| Compound | Space group | Case | lab value | Method | Remark | Result |
|---|---|---|---|---|---|---|
| hexagonal AlCo2 | P63/mmc | - | - | BEEF-vdW | - | volume 11.7 Å³/atom |
| trigonal ordered Cs0.5K2.5Sb | P3m1 | - | - | r2SCAN | - | bulk modulus 12 GPa |
| Ni3In | P63/mmc | +4.5% biaxial strain in the (0001) plane, other dimensions held | - | r2SCAN | - | density of states within about 0.2 eV of the Fermi level 0.855 states/eV per atom; spin polarisation near the Fermi level -48.77 %; largest spin moment on one atom 0.334 μB |
| hexagonal CaNiO3 | P63mc | - | - | RPA@r2SCAN | - | energy of formation -1.77 eV/atom |
| famatinite Cu3SbS4 | I-42m | -0.5% uniaxial strain along [001] | - | r2SCAN | - | mean transverse strain 0.200 % |
| L12 Co3Ta | Pm-3m | uniaxial strain ε = +3% along [111] | - | rMS-RPBEl | - | density of states within about 0.2 eV of the Fermi level 0.679 states/eV per atom; mean Fermi velocity 2.944 10⁵ m/s; energy relative to the unstrained cell 14.26 meV/atom; uniaxial stress, positive in tension 12.96 GPa |
| rhombohedral Al2In3P4Sb | R3m | - | - | MN15 | - | computed band gap 2.34 eV |
| rhombohedral O12Pb2W2Y2Zn | R-3 | - | - | MACE-MPA-0+D3(BJ) (machine-learned potential) | - | elastic constant C44 54.38 GPa; Poisson's ratio (Hill average) 0.322; longitudinal speed of sound in a polycrystal 4.848 km/s; transverse speed of sound in a polycrystal 2.486 km/s; elastic Debye temperature 353.8 K |
| trigonal CdHgMg2Se4 | P3 | - | - | PBEsol+D3(BJ) | doubtful: it includes the strain energy of another functional's geometry | energy relative to the P3m1 order 0.246 meV/atom |
| A15 V3Sn | Pm-3n | -1% biaxial strain in the (111) plane | - | CHGNet 0.3.0 (machine-learned potential) | - | energy relative to the unstrained cell 1.007 meV/atom; mean in-plane stress, positive in tension -1.143 GPa |
| triclinic C6H4ClNO2 | P-1 | at p = 1.5 GPa | - | r2SCAN+D3(BJ) | - | hole mass (harmonic mean over directions) 3.576 m_e |
| orthorhombic C13H16Ru | P212121 | at p = 2 GPa | C13H16Ru (P212121): a = 7.83, b = 11.043, c = 12.354 Å (single crystal, 150 K, single-crystal X-ray diffraction, on the paper's own axes) | HSE06+D3 | - | lattice constant a 7.446 Å; lattice constant b 10.57 Å; lattice constant c 11.70 Å; density 1.972 g/cm³; mean distance to the nearest neighbour 1.130 Å; shortest distance from C to its first shell of neighbours 1.077 Å |
| zinc-blende Si0.5Ge0.5 | - | - | - | HSE06 | - | computed smallest direct gap 2.569 eV; hole mass (harmonic mean over directions) 0.165 m_e |
| monoclinic Be2Ge2P3Sb | C2 | lattice parameters set to Be2Ge2P3As values | - | r2SCAN | - | shear modulus (Hill average) 66.26 GPa; Young's modulus (Hill average) 163.8 GPa; Poisson's ratio (Hill average) 0.236; longitudinal speed of sound in a polycrystal 6.638 km/s; transverse speed of sound in a polycrystal 3.901 km/s |
| monoclinic CdMgTe6Zn4 | Cm | - | - | PBEsol | - | volume 29.8 Å³/atom |
| tetragonal Ba2N5Zr2 | P4/mmm | - | - | SCAN | - | volume 17.6 Å³/atom |
| GaAl3P3As | P3m1 | - | - | GFN1-xTB (tight binding) | - | bulk modulus 69 GPa |
| tetragonal N4Rb2TiW | I-4 | lattice parameters set to K2TiWN4 values | - | WC | - | computed smallest direct gap 1.997 eV |
| monoclinic AlCNNb | C2/m | lattice parameters set to VNbCN values | - | r2SCAN | - | density of states within about 0.2 eV of the Fermi level 0.239 states/eV per atom |
| MgHg2Zn3Te6 | P3m1 | - | - | LDA | - | hole mass (harmonic mean over directions) 0.128 m_e |
| rhombohedral Mg3S4SeSn2 | R3m | - | - | r2SCAN | - | energy of formation -1.01 eV/atom |
| Ba4Cu4TeSSe4 | P-1 | - | - | PBEsol | doubtful | hole mass (harmonic mean over directions) 0.477 m_e |
| tetragonal HfNi2Si4Zr | P4mm | - | - | PBEsol | - | volume 14.7 Å³/atom |
| Co2NiCu2Al5 | Cm | - | - | r2SCAN | - | volume 13.0 Å³/atom |
| ZnS | P3m1 | - | ZnS (zincblende, F-43m): band gap = 3.8 eV (direct) | HSE06 | - | computed smallest direct gap 3.311 eV |
| Ni3N | P6322 | - | - | MACE-MPA-0 (machine-learned potential) | - | volume 9.6 Å³/atom |
| Heusler AlCo2Ti | Fm-3m | uniaxial strain ε = +2% along [001] | - | EAM (force field) | - | energy relative to the unstrained cell -0.480 meV/atom; uniaxial stress, positive in tension -0.589 GPa |
| tetragonal CdCo2GaIr2Ti2 | P-4m2 | - | - | PBEsol | - | energy of formation -0.47 eV/atom |
| trigonal AcClFeO6 | P312 | - | - | r2SCAN | doubtful: the average over energy may be far from the value at the Fermi level itself, and can even change the other way | density of states within about 0.2 eV of the Fermi level 0.251 states/eV per atom |
| tetragonal BiIn2Se | P4/mmm | - | - | PET-OMat-S (machine-learned potential) | without LO-TO splitting | top optical phonon 129 cm-1 |
| tetragonal AlPd2Pt | P4/mmm | - | - | PBEsol+DMFT | - | largest lasting moment of a d shell in the paramagnet 0.041 μB; largest instantaneous moment of a d shell 0.735 μB; mass enhancement of the quasiparticles 1.044 |
| tetragonal CoNi2Ta | P4/mmm | - | - | BLYP | - | volume 12.7 Å³/atom |